Calculated properties

We ran HSE06 on zirconium dioxide (Pbcn) and found that its calculated minimum direct band gap is 5.96 eV. In the lab, ZrO2 (monoclinic, P21/c) shows a smallest direct gap of 5.3 eV (electron energy loss spectroscopy).
When RbTaTeO6 (Imma) is calculated with HSE06, the calculated minimum direct band gap is 4.68 eV, the crystallographic density Dx is 6.01 g/cc and the signed distance to the hull of all other phases (positive above) is -92 meV/atom.
We ran HSE06 on Zr3Sn7O20 (P2/m) and found that its calculated minimum direct band gap is 3.16 eV, its calculated electronic band gap Eg with SOC included is 3.16 eV, its crystallographic density Dx is 6.44 g/cc and its signed distance to the hull of all other phases (positive above) is 18 meV/atom.
When Rb2Hf2O5 (C2/m) is calculated with HSE06, the calculated minimum direct band gap is 5.14 eV and the calculated electronic band gap Eg with SOC included is 5.13 eV.
When CsCuF4 (Cmc21) is calculated with HSE06, the calculated minimum direct band gap is 4.05 eV and the calculated electronic band gap Eg with SOC included is 4.03 eV.
When V5S4 (I4/m) is calculated with HSE06, the calculated minimum direct band gap is 1.05 eV.
We ran HSE06 on Sr7Mn6O18(O2) (Amm2) and found that its calculated minimum direct band gap is 2.92 eV.
We ran HSE06 on K2NaCuGeSi3 (Pmn21) and found that its calculated minimum direct band gap is 1.08 eV and its calculated electronic band gap Eg with SOC included is 0.94 eV.